Simulation summary

Q: What does r2SCAN give for Ag4Zn (space group P2_13, cubic)?
A: The average volume per atom is 16.8 Å³/atom.

When WO3 (P21/c) is measured, the band gap is 2.7 eV (n-type).
Q: What does HSE06 give for WO3 (space group Fd-3m, cubic)?
A: The calculated band gap is 3.90 eV.

Task: estimate the r2SCAN result for WAl4 (space group Cm, monoclinic).
Answer: E_f -0.15 eV per atom

Q: What does r²SCAN+rVV10 give for Li2MgGe3 (space group Cmcm, orthorhombic)?
A: The total magnetic moment per atom is 0.00 Bohr magnetons per atom.

Task: estimate the r²SCAN, for the best-conducting or the mean polarisation result for Ca3LaO4 (space group Pm-3m, cubic).
Answer: threshold energy for interband transitions to give ε″ = 1 (most conductive or averaged polarisation) 0.72 eV and first plasmon energy Ep (best-conducting or mean polarisation) 2.04 eV

Task: estimate the r²SCAN+D4 result for MgSb2Te4 (space group R-3m, rhombohedral).
Answer: total magnetic moment per atom 0.00 Bohr magnetons per atom

In experiments on ZnGa2O4 (Fd-3m), the thermal conductivity is 22.9 W/(m K) (single crystal, 295 K, 2-omega method).
Q: What does r2SCAN give for ZnGa2O4 (space group R-3)?
A: The r2SCAN phonon thermal conductivity in the a direction at 300 K from Boltzmann transport theory is 5.64 W m⁻¹ K⁻¹, the lattice contribution to the thermal conductivity along b at 300 K (Boltzmann transport, r2SCAN meta-GGA) is 5.64 W m⁻¹ K⁻¹, the phonon thermal conductivity along the c axis at 300 K from r2SCAN Boltzmann transport calculations is 11.77 W m⁻¹ K⁻¹, the phonon MFP at 50% of cumulative κL at 300 K from the Boltzmann transport equation with r2SCAN is 48.1 nm, the lattice contribution to the thermal conductivity at 300 K (directional average, single isotope per element, r2SCAN + BTE) is 7.76 W m⁻¹ K⁻¹ and the fractional four-phonon contribution to the inverse lifetime of heat-carrying phonons at 300 K from Boltzmann transport theory at the r2SCAN level is 9.0 %.

Task: estimate the linear response in r²SCAN result for Nb6PbTe (space group P4/nmm).
Answer: electron-phonon coupling constant λ 0.69

Q: What does vdW-DF3-opt2 give for CaY2Te8Se2 (space group P-4m2, tetragonal)?
A: The E_f is -0.89 eV per atom.

Task: estimate the r²SCAN+U result for LiFe2AlRh2O8 (space group P4_32_12, tetragonal).
Answer: K0 188 GPa

Task: estimate the r²SCAN, for the best-conducting or the mean polarisation result for Sc17Ti18N36 (space group C2/m, monoclinic).
Answer: first plasmon energy Ep (best-conducting or mean polarisation) 1.84 eV

Q: What does r²SCAN+rVV10 give for TlCdAsSe3 (space group Pmn2_1, orthorhombic)?
A: The average volume per atom is 29.7 Å³/atom.